Calculated properties

formula	space group	functional	remark	result	experimental value
SrTiO3	Amm2	DFT (LDA)	doubtful: the cell may not be fully relaxed	calculated E_g 1.79 eV	SrTiO3 (perovskite): band gap 3.2 eV (approximate value)
MgSiN2	R-3m	PBE0@PBE	-	calculated direct band gap 7.111 eV	MgSiN2 (Pna21): smallest direct gap 6.35 eV (film, optical transmittance)